| crystal | space group | system | measured | functional | result |
|---|---|---|---|---|---|
| Sr8SnPbO12 | R-3 | +1% uniaxial strain along [11-20] | - | GGA-PBEsol | onset of strong absorption (10 per μm) 3.229 eV; reflectance at 589 nm 13.93 %; refractive index at 589 nm 2.191; extinction coefficient at 589 nm 0.000; refractive index at 193 nm 2.277; extinction coefficient at 193 nm 0.809 |
| WN2 (tungsten dinitride) | No. 166 | - | - | BEEF-vdW | density of states within about 0.2 eV of the Fermi level 0.353 states/eV per atom; mean Fermi velocity 4.971 10⁵ m/s; shear modulus (Hill average) 62.35 GPa; Young's modulus (Hill average) 175.0 GPa; elastic constant C11 373.6 GPa; elastic constant C12 271.4 GPa |
| KFeSe2 | No. 15 | - | ordered moment = 3 μB (powder, for Fe, neutron diffraction) | vdW-DF-C09 | largest spin moment on one atom 2.684 μB |
| SrSnZr2O6 | R3 | - | - | HSE | volume 16.0 Å³/atom |